First-principles data

Q: What does LDA give for ordered Mg₆ZnIn₁.₅Ga₀.₅ (P6̄)?
A: The mean atomic volume is 20.0 A^3/atom.

Task: estimate the r²SCAN result for SrTeO4 (Pbcn).
Answer: mean atomic volume 15.4 A^3/atom
Measurements on SrTeO4 (Pbcn) find a volume of 15.40 Å³/atom (295 K, diffraction).

Task: estimate the MACE-MPA-0+D3(BJ) (machine-learned potential) result for CsZnAgS₂ (Cmme).
Answer: mean atomic volume 26.2 A^3/atom

Q: What does GGA-PBEsol give for Ta₂NbSe₁₂I (P4̄2₁c)?
A: The mean atomic volume is 26.2 A^3/atom.